Calculated properties

| Crystal | Symmetry | Case | Method | Remark | Result | measured |
|---|---|---|---|---|---|---|
| tetragonal Br5 Cl1 Cs2 Ir1 | I4mm | - | OFR2 | - | net moment 0.11 μB per atom | - |
| trigonal Cs1 F6 Li1 Pd1 | P312 | - | DFT-r2SCAN | doubtful | mean electron mass 4.95 electron masses | - |
| monoclinic Br1 O1 Sr1 | C2/m | - | rVV10 | doubtful | hole mass (harmonic mean over directions) 2.196 m_e | - |
| monoclinic Ca1 Cu2 Sn2 | C2/m | -1.5% uniaxial strain along [001] | OFR2 | - | volume 20.6 Å³ per atom | - |
| orthorhombic C5 Nb1 Si4 | Imm2 | - | DFT-r2SCAN | - | density of states within about 0.2 eV of the Fermi level 0.212 states/eV per atom; shear modulus (Hill average) 133.2 GPa; Young's modulus (Hill average) 331.3 GPa; Poisson's ratio (Hill average) 0.243; longitudinal speed of sound in a polycrystal 9.924 km/s; transverse speed of sound in a polycrystal 5.780 km/s | - |
| orthorhombic Cl1 O2 Rb1 | Cmcm | -1% biaxial strain in the (001) plane | SevenNet-0 (machine-learned potential) | doubtful: it relaxed to a cell whose proportions differ from the given one's by over 8% | energy relative to the unstrained cell 0.370 meV/atom; mean in-plane stress, positive in tension -0.270 GPa | - |
| trigonal O1 V2 | P-3m1 | - | DFT-r2SCAN | - | lattice constant a 2.675 Å; lattice constant c 5.030 Å; density 6.280 g/cm³; mean distance to the nearest neighbour 2.072 Å | - |
| orthorhombic Ca3 Ge1 O1 | Imma | +0.75% biaxial strain in the (001) plane | DFT-HSE06 | - | volume 21.3 Å³ per atom | unstrained Ca3 Ge1 O1 (Pm-3m): volume 21.14 Å³/atom (diffraction) |
| tetragonal Ag1 Eu1 Sn3 | I4mm | - | DFT-r2SCAN | - | density of states within about 0.2 eV of the Fermi level 0.312 states/eV per atom; spin polarisation near the Fermi level 21.14 %; largest spin moment on one atom 7.013 μB | - |
| cubic tungsten | Im-3m | - | optB86b-vdW | - | volume 15.8 Å³ per atom | volume 15.85 Å³/atom (diffraction) |
| cubic Au1 W1 Zr2 | Fm-3m | - | DFT-HSE06 | - | elastic constant C44 66.05 GPa; Poisson's ratio (Hill average) 0.343; longitudinal speed of sound in a polycrystal 4.421 km/s; transverse speed of sound in a polycrystal 2.161 km/s; elastic Debye temperature 270.8 K | - |
| orthorhombic Al1 Ni5 | Cmmm | -4.5% uniaxial strain along [001], other dimensions held | DFT-r2SCAN | - | density of states within about 0.2 eV of the Fermi level 0.740 states/eV per atom; spin polarisation near the Fermi level -49.87 %; largest spin moment on one atom 0.486 μB; energy relative to the unstrained cell 20.15 meV/atom; uniaxial stress, positive in tension -13.66 GPa | - |
| HfSSe | P3m1 | - | evGW0@r2SCAN | - | theoretical smallest direct gap 2.195 eV | - |
| CdPb3S3Se | R3m | - | DFT-r2SCAN | - | theoretical band gap 0.88 eV | - |
| Lu3CuO6 | P-1 | +3% uniaxial strain along [100], other dimensions held | DFT-HSE06 | without LO-TO splitting | top optical phonon 637 cm⁻¹ | - |
| Ba2CuAg3O4 | C2/m | - | DFT-PBEsol | - | volume 17.5 Å³ per atom | - |
| trigonal Pt3 S1 Se3 Te2 | P3m1 | - | HSE06+D3(BJ) | doubtful: it relaxed to a cell whose proportions differ from the given one's by over 8% | energy of formation -0.44 eV per atom | - |
| monoclinic Bi1 Rb2 Te4 Y1 | P2/m | - | DFT-r2SCAN | - | mean distance from the Rb site to its 6 nearest neighbours 3.664 Å | - |
| monoclinic Pt2 Se5 Te1 Zr1 | Cm | - | HSE06+D3(BJ) | - | volume 22.4 Å³ per atom | - |
| SnGe2SiO8 | P-4 | - | MACE-MPA-0 (machine-learned potential) | - | elastic constant C44 9.30 GPa; Poisson's ratio (Hill average) 0.276; longitudinal speed of sound in a polycrystal 3.817 km/s; transverse speed of sound in a polycrystal 2.125 km/s; elastic Debye temperature 269.1 K | - |
| trigonal Ge2 Se5 Sn4 Te1 | P3m1 | - | MACE-MPA-0 (machine-learned potential) | - | volume 27.4 Å³ per atom | - |
| Ga2AsPSe6Te2 | P1 | - | vdW-DF-cx | doubtful: it includes the strain energy of another functional's geometry | energy of formation -0.14 eV per atom | - |
| AsO | P-1 | - | OFR2 | - | theoretical band gap 0.00 eV | - |
| tetragonal Ag5 Mg1 Sr1 | I-4m2 | - | optB88-vdW | - | density of states within about 0.2 eV of the Fermi level 0.379 states/eV per atom | - |
| tetragonal As2 Ga4 In1 P3 | I-4m2 | - | r2SCAN+SOC | - | volume 22.2 Å³ per atom | - |
| rhombohedral ordered Mg0.6Zn0.4O | R-3m | - | r2SCAN+D3(BJ) | doubtful: it includes the strain energy of another functional's geometry | energy of formation -2.50 eV per atom | - |
| cubic Bi1 Hf1 Rh1 | F-43m | - | sX-LDA | - | theoretical smallest direct gap 0.567 eV | - |
| orthorhombic Ba4 Cd3 Sn4 Zn1 | Imm2 | - | DFT-PBEsol | doubtful: the cell and its end members may not have kept one structure | energy of mixing from BaZnSn and BaCdSn in the P63/mmc structure 5.438 meV/atom | - |
| tetragonal C1 Ga2 Ti6 | P4/mmm | +2% uniaxial strain along [001] | LAK | - | theoretical band gap 0.00 eV | - |
| Au3Zn | P4/mmm | - | DFT (LDA) | - | lowest optical phonon at the zone centre (negative if imaginary) 79.74 cm⁻¹ | - |
| Ga2BiSbO8 | Immm | - | TASK | - | theoretical band gap 0.97 eV | - |
| monoclinic As2 Cd1 P2 Pb1 Sr4 | Pm | - | DFT-PBEsol | - | lowest optical phonon at the zone centre (negative if imaginary) 37.87 cm⁻¹ | - |